| Formula | Space group | System | experiment | Theory | Remark | Result |
|---|---|---|---|---|---|---|
| rhombohedral ordered Mg0.25Cd0.75S0.5Se0.5 | R3m | - | - | GGA-PBEsol | - | lowest optical-branch frequency at the BZ center (negative for an imaginary mode) 46.23 cm⁻¹ |
| rhombohedral AgTlSe2 | R-3m | +2.4% equibiaxial strain in (11-20) | - | r²SCAN | doubtful | E_strain 6.544 meV/atom |
| monoclinic Sr2CaZn2P4 | C2/m | - | - | r²SCAN | doubtful: the gap is so narrow that the bands may be crossed or inverted | calculated band gap E_g 0.02 eV |
| PtGe2 | Pnnm | -1% biaxial strain in the (001) plane | - | PET-OMAD-S (machine-learned potential) | without LO-TO splitting | ω_max(Γ) 235 cm⁻¹ |
| ilmenite-type lithium metaniobate | - | - | volume 11.26 Å³/atom (diffraction) | r2SCAN+D3(BJ)-ATM | - | volume per atom 11.0 Å^3/atom |
| KAg2BiCl6 | R-3 | - | - | GGA-PBEsol | - | relative permittivity ε_r (electronic contribution, averaged over directions) 3.376; polarization-averaged long-wavelength refractive index 1.837; n_e − n_o -0.319 |
| fluorite-type platinum dialuminide | - | strained +3.38% in shear between [001] and [110] | - | vdW-DF-cx | - | electronic density of states near the Fermi level (within about 0.2 eV) 0.396 states/eV per atom; ⟨v_F⟩ 9.794 10⁵ m/s; E_strain 2.842 meV/atom; τ_shear 1.479 GPa |
| Ba2STe | R-3m | - | - | GGA-PBEsol | - | volume per atom 36.6 Å^3/atom |